Simulation summary

In experiments on unstrained SiO2 (P42/mnm), the optical gap is 8.75 eV (single crystal, 290 K, optical absorption threshold). With PBE+D3(BJ), we obtain for beta-cristobalite silicon dioxide in I-42d ((001) plane strained biaxially by +1.5%) a calculated direct band gap of 6.550 eV. With PBE+D4, we obtain for B1 sodium bromide an average electron effective mass of 0.32 m_0. In the lab, unstrained TaN (P-6m2) shows a volume of 10.78 Å³/atom (diffraction). With GGA-PBEsol, we obtain for theta-tantalum mononitride in P-6m2 (uniaxial strain ε = +4.5% along [0001]) a V/N of 11 A^3/atom. Calculations on L12 TiPd3 in Pm-3m (uniaxial strain ε = +0.8% along [001]) with GGA-PBEsol (remark: doubtful) yield a density of states N(E) averaged over approximately EF ± 0.2 eV of 0.324 states/eV per atom. Calculations on cubic CsK2P in Fm-3m with GGA-PBEsol yield a bulk modulus of 17 GPa. Measurements on SnO2 (P42/mnm) find a = 4.737, c = 3.186 Å (powder, Guinier X-ray diffraction) and a density of 6950 kg/m³ (tetragonal, 293 K). Calculations on rutile stannic oxide in P42/mnm with GGA-PBEsol yield a unit-cell edge length a of 4.775 Å, a cell parameter along the c axis of 3.221 Å, a density of 6.815 g/cm³, an average nearest-neighbor distance of 2.069 Å, a minimum first-shell distance around Sn of 2.069 Å and a longest Sn bond length in the first coordination shell of 2.074 Å. With DFT-LDA, we obtain for antifluorite Li2Se in Fm-3m (+1.5% biaxial strain in the (001) plane, other dimensions held) a hole effective mass mh* harmonically averaged over directions of 0.550 m_0, a strain energy of 1.896 meV per atom and an average in-plane normal stress (+ tensile, − compressive) of 1.343 GPa. Calculations on cubic LuTl3 in Pm-3m with DFT-LDA yield a formation energy per atom of -0.2 eV per atom.